{"compound": "PbO", "space_group": "Pmn2_1, No. 31", "system": "-1.6% equibiaxial strain in (010)", "observed": "unstrained PbO (α-PbO litharge, tetragonal, P4/nmm): band gap = 1.92 eV", "method": "DFT (LDA)", "calculated energy gap [eV]": 1.5}
{"compound": "C", "space_group": "Fd-3m", "system": "+2% biaxial strain in the (001) plane", "method": "DFT (r2SCAN)", "lowest optical phonon frequency at Γ (imaginary shown as negative) [cm^-1]": 1271}
{"compound": "GeSn5N8", "space_group": "Pm, No. 6", "system": "+1.5% [001]/[010] shear strain", "method": "PBE+D3(BJ)", "E(ε) − E(0) [meV atom⁻¹]": -2.092, "shearing stress (τ) [GPa]": 0.418}
{"compound": "cubic KAlO2", "observed": "KAlO2 (Pbca): volume = 14.35 Å³/atom (300 K, diffraction)", "method": "DFT (LDA)", "atomic volume [Å³/atom]": 16}
{"compound": "CSi3", "space_group": "R-3m, No. 166", "method": "GFN1-xTB (tight binding)", "remark": "without LO-TO splitting", "maximum zone-center phonon frequency (no LO-TO splitting) [cm^-1]": 637}
{"compound": "rock salt ScBi", "space_group": "Fm-3m, No. 225", "method": "DFT (PBEsol)", "bulk modulus B [GPa]": 66}
{"compound": "Ga8P3As5", "space_group": "P2, No. 3", "method": "DFT (PBEsol)", "m_e* [m_0]": 0.06}
{"compound": "LiAgGa2S4", "space_group": "I-42m, No. 121", "system": "+2.4% equibiaxial strain in (001)", "method": "DFT (PBEsol)", "atomic volume [Å³/atom]": 21}
{"compound": "D03 Fe3Al", "system": "at the lattice parameters of Fe3Ga", "method": "PET-OMat-S (machine-learned potential)", "remark": "without LO-TO splitting", "maximum zone-center phonon frequency (no LO-TO splitting) [cm^-1]": 348}
{"compound": "TaSe2", "system": "two-dimensional structure", "method": "DFT (PBEsol)", "electron work function [eV]": 4.7}
{"compound": "Si2CGe", "space_group": "P-6m2, No. 187", "method": "DFT (LDA)", "remark": "doubtful: it includes the strain energy of another functional's geometry", "formation energy per atom [eV atom⁻¹]": 1.3}
{"compound": "TaVSe5", "space_group": "I4mm, No. 107", "system": "at 2 GPa", "method": "revPBE", "density of electronic states g(E) within roughly 0.2 eV on either side of the Fermi level [states/eV per atom]": 0.640, "near-E_F spin polarization [%]": 6.68}
{"compound": "wurtzite SiGe", "method": "PET-MAD-S 1.6 (machine-learned potential)", "G_VRH [GPa]": 49.00, "E_Hill [GPa]": 122.1, "energy relative to the Cm phase [meV atom⁻¹]": 24.93, "ν_H": 0.246, "theoretical Vickers hardness (H_v, empirical model) [GPa]": 7.400, "speed of sound (longitudinal, polycrystalline) [km s⁻¹]": 6.104}
{"compound": "In2AlAs3", "space_group": "I-4m2, No. 119", "system": "-3.6% equibiaxial strain in (110)", "method": "DFT (PBE)", "strain along the (110) plane normal [%]": 3.555}
{"compound": "CdZnS2", "space_group": "P-4m2, No. 115", "system": "uniaxial strain ε = -1.5% along [100]", "method": "Stillinger-Weber (force field)", "E(ε) − E(0) [meV atom⁻¹]": 1.715, "uniaxial normal stress (compression negative) [GPa]": -1.627}
{"compound": "Ta4WN5", "space_group": "P-6m2", "method": "DFT (PBEsol)", "density of electronic states g(E) within roughly 0.2 eV on either side of the Fermi level [states/eV per atom]": 0.234}
{"compound": "SiC", "space_group": "R-3m", "observed": "SiC (R3m): volume = 10.36 Å³/atom (diffraction)", "method": "DFT (LDA)", "atomic volume [Å³/atom]": 11}
{"compound": "Hg2InVAs4", "space_group": "I-4, No. 82", "method": "DFT (PBE)", "calculated energy gap [eV]": 0.0}
{"compound": "Sc3PbC", "space_group": "Pm-3m, No. 221", "system": "+1.5% equibiaxial strain in (001)", "method": "DFT (PBE)", "calculated energy gap [eV]": 0.0}
{"compound": "naquite (FeSi)", "observed": "density = 6.1 g/cm³ (cubic, 298 K), a = 4.49 Å (cubic)", "method": "DFT (PBEsol)", "crystallographic density D_x [g cm⁻³]": 6.444, "mean NN distance [Å]": 2.269, "lattice parameter a [Å]": 4.423, "⟨d_NN⟩ (Fe site, 13-fold coordination) [Å]": 2.530}
{"compound": "Sr2AlBiO6", "space_group": "Fm-3m", "method": "DFT (PBEsol)", "calculated energy gap [eV]": 0.3}
{"compound": "Sr2HfTiO6", "space_group": "P4/mmm, No. 123", "system": "at 8 GPa", "method": "DFT (PBEsol)", "lattice parameter a [Å]": 5.578, "c [Å]": 3.978, "crystallographic density D_x [g cm⁻³]": 6.676, "mean NN distance [Å]": 2.111, "d_min(Sr–first shell) [Å]": 2.789, "longest Sr–neighbour distance in the first coordination sphere [Å]": 2.801}
{"compound": "Ba2ZrSnO6", "space_group": "P4/mmm, No. 123", "system": "P = 8 GPa, initial space group P4/mmm", "method": "DFT (PBEsol)", "lattice parameter a [Å]": 5.767, "c [Å]": 4.106, "crystallographic density D_x [g cm⁻³]": 7.060, "mean NN distance [Å]": 2.206, "minimum distance from Sn to any other atom [Å]": 2.029}
{"compound": "SnGe", "space_group": "P63/mmc", "method": "DFT (PBE)", "atomic volume [Å³/atom]": 25}